Computed values

Q: What does r2SCAN give for hcp cadmium?
A: The bulk modulus is 47 GPa.
Experiment gives it a bulk modulus of 46 GPa.

Q: What does r2SCAN give for rhombohedral Ca3LaP3 (space group R3c)?
A: The bulk modulus is 53 GPa.

Task: estimate the r2SCAN result for tetragonal YRu2Si2 (space group I4/mmm).
Answer: bulk modulus 160 GPa

Task: estimate the r2SCAN result for tetragonal HfTi2P (space group P4_2/n).
Answer: bulk modulus 147 GPa

Q: What does r²SCAN+rVV10 give for tetragonal CaScSb (space group I4/mmm)?
A: The bulk modulus is 54 GPa.

Q: What does r²SCAN+U give for triclinic Mn24BrF47 (space group P1)?
A: The bulk modulus is 78 GPa.

Q: What does r²SCAN+U+rVV10 give for LiMg3VO5 (space group Cm)?
A: The bulk modulus is 165 GPa.

Q: What does r2SCAN give for Mg3ZnSe4 (space group Pmn21)?
A: The bulk modulus is 53 GPa.

Task: estimate the r2SCAN result for Ti3Co4Zn (space group R-3m).
Answer: bulk modulus 167 GPa

Task: estimate the r2SCAN result for trigonal CaBeO2 (space group P3_121).
Answer: bulk modulus 144 GPa

Task: estimate the r²SCAN+U result for Y7ScMo8F48 (space group R-3).
Answer: bulk modulus 7 GPa

Task: estimate the r²SCAN+D4 result for HoICl2 (space group C2/m).
Answer: bulk modulus 12 GPa

Task: estimate the r2SCAN result for rhombohedral Ni3S8 (space group R-3).
Answer: bulk modulus 76 GPa

Task: estimate the r2SCAN result for cubic MnSc2O4 (space group Fd-3m).
Answer: bulk modulus 158 GPa

Task: estimate the r2SCAN result for GdMgIn (space group P-62m).
Answer: bulk modulus 56 GPa

Task: estimate the r²SCAN+rVV10 result for orthorhombic LaAg2Bi2 (space group Cmcm).
Answer: bulk modulus 65 GPa

Q: What does r²SCAN+rVV10 give for Hf4MoN4 (space group I4/m)?
A: The bulk modulus is 263 GPa.

Q: What does r2SCAN give for LiNbO3-type MgTiO3 (space group R3c)?
A: The bulk modulus is 176 GPa.
When MgTiO3 (R-3) is measured, the bulk modulus is 161 GPa (single crystal, high-pressure single-crystal X-ray diffraction).

Task: estimate the r2SCAN result for orthorhombic ordered Mg0.25Cd0.75Te (space group Amm2).
Answer: bulk modulus 40 GPa

Task: estimate the r2SCAN result for Ba2OTe (space group P4/nmm).
Answer: bulk modulus 38 GPa

Task: estimate the r²SCAN+rVV10 result for cubic Fe2IrGa (space group F-43m).
Answer: bulk modulus 206 GPa

Task: estimate the r2SCAN result for trigonal Al2IrO6 (space group P321).
Answer: bulk modulus 221 GPa

Task: estimate the r²SCAN+rVV10 result for orthorhombic RuZnB (space group Fddd).
Answer: bulk modulus 201 GPa

Q: What does r²SCAN+rVV10 give for hexagonal WOs3 (space group P6_3/mmc)?
A: The bulk modulus is 409 GPa.